* TiTaO₄ (space group No. 113), biaxially strained by -2.25% in the (001) plane, cell otherwise fixed: r²SCAN largest spin moment on one atom 0.775 μB, energy relative to the unstrained cell 20.77 meV/atom, mean in-plane stress, positive in tension -13.09 GPa
* GaScAl₂O₆ (space group No. 146), ε_biax = -1.5% in the (0001) plane: PBEsol strain normal to the (0001) plane 1.108 %
* Ti₂Fe₄SnC (space group No. 123), P = 10 GPa: LDA lattice constant a 3.888 Å, lattice constant c 5.666 Å, density 8.723 g/cm³, mean distance to the nearest neighbour 2.365 Å, shortest distance from Ti to its first shell of neighbours 2.322 Å, longest distance from Ti to its first shell of neighbours 2.833 Å
* CuCo₂O₃ (space group No. 139): PBE (remark: not the ground state) density of states within about 0.2 eV of the Fermi level 1.214 states/eV per atom, spin polarisation near the Fermi level -66.00 %, largest spin moment on one atom 2.428 μB
* MgS (magnesium sulfide) (space group No. 186): r²SCAN volume 22.6 Å³ per atom; vs observed: MgS (Fm-3m): volume 17.61 Å³/atom (diffraction)
* NaLiY₂S₄ (space group No. 8): PBEsol formation energy -1.89 eV per atom
* Hg3Zn2Se2Te3 (space group R3m), -1.2% uniaxial strain along [11-20]: PET-OMAD-S (machine-learned potential) volume 29.5 Å³ per atom
* BaPdNiAs₂ (space group No. 119): PBEsol lattice constant a 4.268 Å, lattice constant c 11.24 Å, density 7.335 g/cm³, mean distance to the nearest neighbour 2.637 Å, shortest distance from As to its first shell of neighbours 2.439 Å, longest distance from As to its first shell of neighbours 2.439 Å
* beta-zirconium (space group No. 229): rSCAN density of states within about 0.2 eV of the Fermi level 1.751 states/eV per atom, mean Fermi velocity 4.127 10⁵ m/s
* Pt2Si (space group I4/mmm), +0.5% uniaxial strain along [001]: rSCAN density of states within about 0.2 eV of the Fermi level 0.236 states/eV per atom, mean Fermi velocity 11.26 10⁵ m/s
* Sr₂WMoO₆ (space group No. 225): r²SCAN volume 12.8 Å³ per atom
* CoNi₂Cu₂ (space group No. 160), ε_biax = -0.5% in the (0001) plane: PBE lattice constant a 2.495 Å, lattice constant c 31.17 Å, density 8.993 g/cm³, mean distance to the nearest neighbour 2.480 Å, shortest distance from Ni to its first shell of neighbours 2.458 Å, longest distance from Ni to its first shell of neighbours 2.535 Å